First-principles data

| compound | symmetry | system | functional | remark | result | lab value |
|---|---|---|---|---|---|---|
| bismuth telluride | R-3m, no. 166 | pressurized to 4.5 GPa | PBE+D3(BJ) | - | compression modulus 64 GPa | Bi2Te3 (R-3m) at ambient pressure: bulk modulus 37.4 GPa (at room temperature) |
| TaNbP2 | Imm2 | Imm2 order with 33% unlike pairs | DFT-PBE | - | length of lattice vector a 3.339 Å; lattice parameter b 3.343 Å; unit cell dimension c 34.26 Å; ρ 8.751 g/cm^3; nearest-neighbor distance averaged over all atoms 2.537 Å | - |
| beryllium oxide | P4_2/mnm, no. 136 | (001) plane strained biaxially by -2% | DFT-r2SCAN | - | energy difference ΔE with respect to the unstrained lattice 7.969 meV/atom; average of the two in-plane principal stresses (tension taken as positive) -9.011 GPa | - |
| LiBiGe2O6 | P4/mmm, no. 123 | pressurized to 3 GPa | HSE06+D3(BJ) | - | computed direct gap E_g,dir 3.635 eV | - |
| Ga3AlP3As | Amm2, no. 38 | ε_[100] = -1.2%, uniaxial | DFT-PBE | - | energy difference ΔE with respect to the unstrained lattice 1.289 meV/atom; uniaxial tensile stress (negative in compression) -1.523 GPa | - |
| Sr2ZrSnO6 | I4/m, no. 87 | under biaxial strain of +2% in the (110) plane, other dimensions fixed | DFT-HSE06 | - | computed bandgap energy 5.56 eV | - |
| Cd2SSe | P4/nmm, no. 129 | - | rev-vdW-DF2 | doubtful | density of states N(E) averaged over approximately E_F ± 0.2 eV 0.120 states/eV per atom | - |
| Fe2CoPd3Ni2 | Pmmm, no. 47 | under biaxial strain of +3% in the (100) plane, other dimensions fixed | DFT (LDA) | - | density of states N(E) averaged over approximately E_F ± 0.2 eV 0.727 states/eV per atom; spin polarisation in the vicinity of the Fermi level -57.93 %; maximum site-projected spin moment 2.925 μB; energy difference ΔE with respect to the unstrained lattice 30.86 meV/atom; average of the two in-plane principal stresses (tension taken as positive) 12.80 GPa | - |
| InScO3 | P6_3/mmc, no. 194 | - | DFT-PBE | - | volume per atom 13.2 A^3/atom | - |
| AgSbO2 | Pmc2_1, no. 26 | - | DFT-PBE | - | directionally averaged hole effective mass (harmonic mean) 0.342 m_0 | - |
| MoIr | P-3m1, no. 164 | - | RPBE | - | enthalpy of formation 0.10 eV/atom | - |
| CoHf3O4F6 | Fm-3m, no. 225 | - | PBE+U | - | enthalpy of formation -3.61 eV/atom | - |
| TaMo3S6Se2 | Imm2 | +1% uniaxial strain along [100] | PBE+D3(BJ) | - | computed bandgap energy 0.00 eV | - |
| MgZnO2 | R-3m, no. 166 | (0001) plane strained biaxially by -1.5% | DFT-PBE | - | out-of-plane strain ε_⊥ for the (0001) orientation 0.857 % | - |
| GaAl2N3 | Immm, no. 71 | (001) plane strained biaxially by +1% | DFT-PBE | - | length of lattice vector a 2.957 Å; lattice parameter b 4.181 Å; unit cell dimension c 8.763 Å; ρ 5.080 g/cm^3; nearest-neighbor distance averaged over all atoms 2.054 Å; minimum first-shell coordination distance d_min of Ga 2.090 Å | - |
| zinc telluride | F-43m, no. 216 | ε_[001] = +0.8%, uniaxial | DFT-PBE | - | energy difference ΔE with respect to the unstrained lattice 0.211 meV/atom; uniaxial tensile stress (negative in compression) 0.333 GPa | - |
| TiNbO4 | I-4m2, no. 119 | (001) plane strained biaxially by -1.2% | rSCAN | - | total magnetic moment per atom 0.12 Bohr magnetons per atom | - |
| Pb2HfTiO6 | P4/mmm, no. 123 | - | DFT-PBEsol | - | enthalpy of formation -2.50 eV/atom | - |
| AlCu | Pmmn, no. 59 | (010) plane strained biaxially by +3.6% | PET-MAD-S 1.6 (machine-learned potential) | - | lowest Γ-point phonon frequency excluding acoustic modes (imaginary reported as negative) 134.8 cm⁻¹ | - |
| CoTe2 | - | sheet, +2% biaxial strain in its plane | DFT-PBE | - | vacuum work function 4.97 eV | - |
| ZrTaGe2 | R-3m, no. 166 | - | DFT-PBE | - | density of states N(E) averaged over approximately E_F ± 0.2 eV 0.553 states/eV per atom; ⟨v_F⟩ 4.418 10⁵ m/s; Drude ħω_p (rms average over x, y and z) 4.113 eV; unscreened plasma energy in the basal plane 4.098 eV; ω_p ∥ c 4.145 eV; direction-averaged ρλ 15.09 10⁻¹⁶ Ω m² | - |
| silicon carbide | P-6m2, no. 187 | - | DFT-r2SCAN | doubtful: it includes the strain energy of another functional's geometry | structural energy difference relative to the P63mc form 1461 meV/atom | - |
| rubidium chloride | Pm-3m, no. 221 | (110) plane strained biaxially by -1% | PBEsol+SOC | - | computed direct gap E_g,dir 5.021 eV | unstrained RbCl (Fm-3m): band gap 8.3 eV |
| Mg3GeO4 | Cm, no. 8 | pressurized to 3 GPa | rev-vdW-DF2 | - | distance from Mg to its farthest first-shell neighbor 2.220 Å; ΔV/V -3.019 % | - |